Calculated properties

Sb2STe2 (R3m), sheet, 3 layers by PBE+D3(BJ) (remark: doubtful) => electron affinity (EA) 3.94 eV
ordered Sr0.5Ca0.5TiO3 (I-42m), (100)-oriented surface, 10.9 Å thick by PBEsol => electron affinity (EA) 3.43 eV
InGaAl2N4 (I-4), (100) surface, 9.1 Å film by PBEsol => electron affinity (EA) 4.33 eV
wurtzite gallium(III) phosphide (P63mc), (10-10)-oriented surface, 10.0 Å thick by PBEsol+SOC => electron affinity (EA) 3.89 eV; vs experimental value: GaP (F-43m): electron affinity 4 eV (300 K)
ZrSSe (P-3m1), 2D sheet, 4 ML by rSCAN => electron affinity (EA) 5.33 eV
MoSTe (Cm), sheet, 3 layers by r2SCAN (remark: doubtful) => electron affinity (EA) 4.06 eV
ordered In0.5Ga0.5Se, 2D sheet by PBE+D3(BJ) (remark: doubtful) => electron affinity (EA) 4.05 eV
tetragonal silver indium diselenide, (110)-oriented surface, 13.1 Å thick by optB86b-vdW => electron affinity (EA) 4.91 eV
ordered InBr0.5I0.5 (Amm2), (010)-oriented surface, 9.3 Å thick by WC => electron affinity (EA) 3.65 eV
zinc-blende mercuric telluride, (110)-oriented surface, 9.4 Å thick by optB88-vdW => electron affinity (EA) 4.34 eV; vs experimental value: HgTe (F-43m): electron affinity 5.5 eV
ordered Hf0.75Zr0.25S0.25Se1.75 (Cm), 2D sheet, 2 ML by PW91 => electron affinity (EA) 5.23 eV
silver(I) perrhenate (AgReO4) (I41/a), (001)-oriented surface, 14.5 Å thick by r2SCAN => electron affinity (EA) 4.90 eV
ScInN2 (P4/mmm), (110) surface, 4.6 Å film by HSE06 => electron affinity (EA) 3.50 eV
antifluorite disodium selenide, (110)-oriented surface, 14.5 Å thick by HSE06@PBE => electron affinity (EA) 2.41 eV
ordered PbSe0.5S0.5 (P4/mmm), (110)-oriented surface, 6.1 Å thick by PBE => electron affinity (EA) 3.01 eV
BiSb3Se2Te4 (Cm), 2D sheet, 1-layer slab by PBE+D3(BJ) => electron affinity (EA) 4.28 eV
PbZnSSe (P3m1), (11-20)-oriented surface, 7.9 Å thick by LDA (remark: doubtful: the cells may differ in a second way, such as a distortion that only some of them made, so their differences needn't come from the stated change) => electron affinity (EA) 4.13 eV
ordered BiSbSe1.5Te1.5 (C2/m), 2D sheet, 1-layer slab by HSE06@PBE => electron affinity (EA) 4.35 eV
SrCd2Sb2 (P-3m1), (11-20)-oriented surface, 9.6 Å thick by PBEsol => electron affinity (EA) 3.14 eV
B1 rubidium chloride, (001)-oriented surface, 9.8 Å thick by vdW-DF-cx => electron affinity (EA) 0.48 eV; vs experimental value: RbCl (Fm-3m): electron affinity 0.5 eV (film, photoelectric yield with synchrotron radiation)
NaAg4Br5 (C2/m), (100) surface, 6.0 Å film by LDA => electron affinity (EA) 4.84 eV
indium tribromide (InBr3) (C2/m), 2D sheet, 1-layer slab by LDA => electron affinity (EA) 4.32 eV
As4P3I3 (Cm), 2D sheet, 1-layer slab by HSEsol (remark: doubtful) => electron affinity (EA) 5.03 eV
GaAl2P2As (Imm2), (010)-oriented surface, 3.9 Å thick by r²SCAN+D3(BJ) => electron affinity (EA) 3.52 eV